Calculated properties

Q: What does rev-vdW-DF2 give for MnFeSe2 (P-4m2) (+1.5% axial strain in the [001] direction)?
A: The average volume per atom is 18 A^3/atom.

Q: What does DFT-PBEsol give for TiIr2Al (Fm-3m)?
A: The average volume per atom is 14 A^3/atom.

Task: estimate the GW (G0W0@HSE06) result for Rb3ClBr2 (P-3m1) (with the lattice vectors of Cs3ClBr2).
Answer: calculated smallest valence-to-conduction band gap at the same k-point 7.193 eV

Q: What does DFT-r2SCAN give for Sc6Bi2SbS3 (C2/m)?
A: The ΔHf is -1.5 eV atom⁻¹.

Task: estimate the PBE0 result for MgTiO3 (P4mm) (on the lattice of MgHfO3).
Answer: calculated smallest valence-to-conduction band gap at the same k-point 5.590 eV
Experiment gives unstrained MgTiO3 (R-3) a band gap of 3.7 eV (298 K).

Q: What does DFT-r2SCAN give for LaPtSi2 (Cmcm)?
A: The average volume per atom is 20 A^3/atom.

Task: estimate the GW (G0W0@PBEsol) result for C8H2Cl4O4 (C2/m) (at 6 GPa).
Answer: calculated smallest valence-to-conduction band gap at the same k-point 5.008 eV

Q: What does MS-B86bl give for SrPdCuAsSb (P4/nmm)?
A: The average volume per atom is 21 A^3/atom.

Q: What does HSE03 give for CFN (Imm2)?
A: The calculated energy gap is 7.3 eV.

Q: What does DFT-r2SCAN give for Sb4N6S (Pnnm)?
A: The ΔHf is 0.9 eV atom⁻¹.

Task: estimate the DFT-HSE06 result for AgLi2IrH6 (P-3m1) (-1% (0001) biaxial strain).
Answer: calculated smallest valence-to-conduction band gap at the same k-point 3.784 eV

Task: estimate the AM05 result for post-aragonite CaCO3 (Pmmn) (at 6 GPa).
Answer: reciprocal of the direction-averaged inverse hole effective mass 1.338 m0

Q: What does vdW-DF3-opt1 give for 3R-GaSe (at 4.5 GPa)?
A: The average volume per atom is 22 A^3/atom.
When GaSe (P63/mmc) at ambient pressure is measured, the volume is 24.13 Å³/atom (diffraction).

Task: estimate the r2SCAN0 result for SiH4 (C2/c) (at 6 GPa).
Answer: E_onset (α = 10 μm⁻¹) 8.254 eV, reflectivity at 589 nm 7.925 %, index of refraction at 589 nm 1.784, extinction coefficient k at 589 nm 0.000, index of refraction at 193 nm 2.089 and extinction coefficient k at 193 nm 0.000

Task: estimate the rVV10 result for CSe2 (P42/mnm) (at 1 GPa).
Answer: average volume per atom 27 A^3/atom

Q: What does revM06 give for C5H8Te3 (C2/c)?
A: The calculated smallest valence-to-conduction band gap at the same k-point is 3.118 eV.